Simulation summary

| Crystal | Space group | Case | Method | Result | experimental value |
|---|---|---|---|---|---|
| Sr2SCl2 | R-3m | - | r2SCAN+D3(BJ) | calculated smallest direct gap 4.558 eV | - |
| pyrite-type GeN2 | - | - | r2SCAN+D3(BJ) | calculated smallest direct gap 3.544 eV | - |
| GaInSb2 | P-4m2 | +1.8% shear strain between [110] and [001] | HSE06 | calculated smallest direct gap 0.342 eV | unstrained Ga0.5In0.5Sb (alloy, F-43m): band gap 0.43 eV |
| PbLaSbO6 | P312 | at 20 GPa | DD-r2SCANH | calculated smallest direct gap 5.326 eV | - |
| Ga5As2Sb3 | Imm2 | - | r2SCAN+rVV10 | calculated smallest direct gap 0.227 eV | - |
| Be2Li2PAs | P-6m2 | - | HSE06 | calculated smallest direct gap 2.427 eV | - |
| Hg2CdMgSe4 | I-42m | - | r2SCAN+SOC | calculated smallest direct gap 0.553 eV | - |
| Cs2KInBr4 | P2/m | at 4.5 GPa | HISS | calculated smallest direct gap 3.818 eV | - |
| Mg2SSe | R-3m | -0.5% biaxial strain in the (0001) plane | evGW0@r2SCAN | calculated smallest direct gap 4.479 eV | - |
| SrLi2SiO4 | I-42m | - | HSE06 | calculated smallest direct gap 7.409 eV | - |
| BaGeAs2O8 | C2/m | - | PBEsol | calculated smallest direct gap 3.073 eV | - |
| AlYO3 | R-3c | +2.4% biaxial strain in the (0001) plane, other dimensions held | B3PW91 | calculated smallest direct gap 6.818 eV | - |
| KNaLi2S2 | P4mm | - | TPSS | calculated smallest direct gap 2.990 eV | - |
| Al5N2P3 | Imm2 | on the lattice of Al5N2As3 | GW (G₀W₀@r2SCAN) | calculated smallest direct gap 1.196 eV | - |
| ZnCd3O4 | Pmmm | - | HSEsol | calculated smallest direct gap 0.962 eV | ZnCd3O4 (alloy, Fm-3m): optical gap 2.8 eV |
| AlZn2LiO4 | I-42m | - | r²SCAN | calculated smallest direct gap 3.085 eV | - |
| MgAs2 | I4122 | +1.8% shear strain between [110] and [001] | HSE06 | calculated smallest direct gap 1.505 eV | - |
| KBC | P63/mmc | - | HSE06 | calculated smallest direct gap 1.645 eV | - |
| GaNaAs | C2/m | -1% biaxial strain in the (001) plane | HSE06 | calculated smallest direct gap 1.043 eV; strain energy per atom 1.137 meV atom⁻¹; direction-averaged in-plane stress σip (positive for tension) -0.790 GPa | - |
| KTaO3 | Cmmm | - | DSH | calculated smallest direct gap 5.139 eV | KTaO3 (Pm-3m): smallest direct gap 4.35 eV (single crystal, spectroscopic ellipsometry) |
| ScSeF | P63/mmc | on the lattice of YSeF | GW (G₀W₀@r2SCAN) | calculated smallest direct gap 2.481 eV | - |
| Li3As | Pm-3n | - | M06-HF | calculated smallest direct gap 5.689 eV | - |
| epsilon-In2S3 | - | at 4 GPa | PBEsol | calculated smallest direct gap 1.041 eV | In2S3 (β, I41/amd) at ambient pressure: smallest direct gap 2.03 eV (300 K, optical) |
| CaS | P63/mmc | -0.5% uniaxial strain along [11-20] | BEEF-vdW | calculated smallest direct gap 2.951 eV | unstrained CaS (Fm-3m): smallest direct gap 5.3 eV |